Calculated properties

Calculations on MgGeN2 in R-3m (-1% uniaxial strain along [11-20]) with PBEsol (remark: doubtful) yield a lattice thermal conductivity at 300 K, averaged over x, y and z of 19.40 W/m·K and a lattice thermal conductivity in the c direction at 300 K of 15.77 W/m·K.
Calculations on K3BO3 in P6_3/m with PBEsol yield a bulk modulus of 20 GPa.
Calculations on Mo4ZnGaC2 in P-6m2 with optB88-vdW (remark: doubtful: it includes the strain energy of another functional's geometry) yield an E_f of -0.1 eV/atom.
With mBEEF, we obtain for TaNb3C2P2 in P3m1 a DOS near EF (about ±0.2 eV) of 0.310 states/eV per atom.
Calculations on BaMg2S3 (barium magnesium sulfide) in P-3m1 with PBEsol yield a stiffness matrix element C13 of 41.79 GPa, a stiffness matrix element C33 of 122.8 GPa, a stiffness matrix element C44 of 40.56 GPa, a Poisson's ratio νH in the Hill approximation of 0.273, a longitudinal wave velocity of the polycrystalline aggregate of 5.461 km/s and an aggregate shear-wave velocity VS of 3.052 km/s.
With r2SCAN, we obtain for the Cu-In-Sn compound CuInSn in P6_3mc a basal-plane ρe-ph at 300 K of 12.82 micro-ohm cm, a phonon-limited resistivity along the c axis at 300 K of 14.58 micro-ohm cm, an electron-phonon coupling strength λ of 0.631 and an electronic mean free path ℓ at 300 K of 7.737 nm.
With rVV10, we obtain for ZrSn2SSe5 in P3m1 a bulk modulus of 35 GPa.
With PET-MAD-S 1.6 (machine-learned potential), we obtain for Na2In2S3Se in C2 a cell volume per atom of 27 Å³ per atom.
With r2SCAN+rVV10, we obtain for Sc4SnSiO4 in Cmmm (remark: doubtful: the cell and its end members may not have kept one structure) an E_mix (ref. Sc2SnO2 and Sc2SiO2, both I4/mmm) of 3.949 meV per atom.
Calculations on CsNa2H2F in Immm with r2SCAN+D3(BJ) yield an average high-frequency dielectric constant of 2.631 and a directionally averaged long-wavelength refractive index of 1.622.
Calculations on the Pt-Zn-Ga compound Pt2ZnGa2 in P-3m1 with RPA@r2SCAN yield an E_f of -0.6 eV/atom.
With r2SCAN, we obtain for Ti2AlN in P63/mmc a cell volume per atom of 13 Å³ per atom.
Calculations on InHgBi2P2 in Pm with r2SCAN yield a lowest zone-center optical phonon frequency (negative if imaginary) of 48.46 cm⁻¹.
With HSE06+BSE, we obtain for cesium tantalate in R-3 a binding energy Eb of the lowest-energy direct exciton of 1.258 eV, a photon energy of the first optically allowed exciton resonance of 4.534 eV and a RI at 589 nm (incl. excitons) of 1.968.
With G0W0+BSE, we obtain for KBeBr3 (potassium beryllium bromide) in Cmc2_1 a RI at 589 nm (incl. excitons) of 1.722.
With r2SCAN, we obtain for BaPdGe3 (barium palladium germanide) in I4mm (-3% uniaxial strain along [110]) a lowest zone-center optical phonon frequency (negative if imaginary) of 97.27 cm⁻¹.
With r2SCAN+rVV10, we obtain for the V-Co-Al compound VCo3Al2 in P4/mmm a cell volume per atom of 12 Å³ per atom.
With PBEsol, we obtain for trirutile zinc tantalate (+1.5% uniaxial strain along [001]) a calculated Eg (direct) of 2.766 eV. Experimentally, unstrained ZnTa2O6 (Pbcn) has a band gap of 4.36 eV.
Calculations on calcium fluoride in P4_2/mnm with PBEsol yield a calculated electronic band gap of 6.8 eV. Measurements on CaF2 (Fm-3m) find a band gap of 12.1 eV.
With PET-OMat-S (machine-learned potential), we obtain for CaNiAgSi2 in I-4m2 (on the lattice of CaNiCuSi2) a lowest zone-center optical phonon frequency (negative if imaginary) of 130.3 cm⁻¹.
With r2SCAN, we obtain for Ba2Sc2O5 (barium scandium oxide) in C2/m an a of 11.75 angstrom, a b of 4.220 angstrom, a lattice parameter c of 6.294 angstrom, a mass density of 4.960 g/cm3, a mean distance to the closest neighbouring atom of 2.129 angstrom and a conventional-cell β of 107.4 deg.
With LDA, we obtain for strontium aluminum niobate in Fm-3m a calculated electronic band gap of 3.1 eV.
With EAM (force field), we obtain for the Ti-Mo-Cu compound Ti2MoCu in Fm-3m a lowest zone-center optical phonon frequency (negative if imaginary) of 193.3 cm⁻¹.
With r2SCAN, we obtain for In3Al2As2Bi3 in Imm2 (on the lattice of In3Al2As2Sb3) a mean distance to the closest neighbouring atom of 2.646 angstrom and an average of the 4 shortest interatomic distances from the Bi site of 2.756 angstrom.
With r2SCAN, we obtain for LaYTa2O8 (lanthanum yttrium tantalum oxide) in C2 a calculated electronic band gap of 4.6 eV.
Calculations on AsCrF6 in R-3 with HSE06 yield a largest atomic spin magnetic moment of 2.596 μB.
With HSE06, we obtain for InB3N4 in P-43m (+1% biaxial strain in the (111) plane) a calculated Eg (direct) of 4.564 eV.
With MACE-MPA-0 (machine-learned potential), we obtain for the W-Rh-Ni compound W2RhNi in Pmm2 a Hill shear modulus of 104.4 GPa, a Young's modulus E in the Hill approximation of 279.1 GPa, a Poisson's ratio νH in the Hill approximation of 0.337, a longitudinal wave velocity of the polycrystalline aggregate of 5.233 km/s, an aggregate shear-wave velocity VS of 2.594 km/s and a ΘD (elastic) of 358.2 K.
With PBEsol, we obtain for CuSiBiS in R3m a lowest zone-center optical phonon frequency (negative if imaginary) of 43.94 cm⁻¹.
With HSE06, we obtain for InWN3 in R3c (on the lattice of YWN3) a calculated Eg (direct) of 2.745 eV.
Calculations on Na2Ga2S3Se in R3m (on the lattice of In2Ga2S3Se) with rVV10 yield a DOS near EF (about ±0.2 eV) of 0.754 states/eV per atom.
Calculations on anatase-type tin dioxide in I4_1/amd with PBEsol yield a calculated Eg (direct) of 1.903 eV. Experimentally, SnO2 (P42/mnm) has a band gap of 3.6 eV (300 K, optical).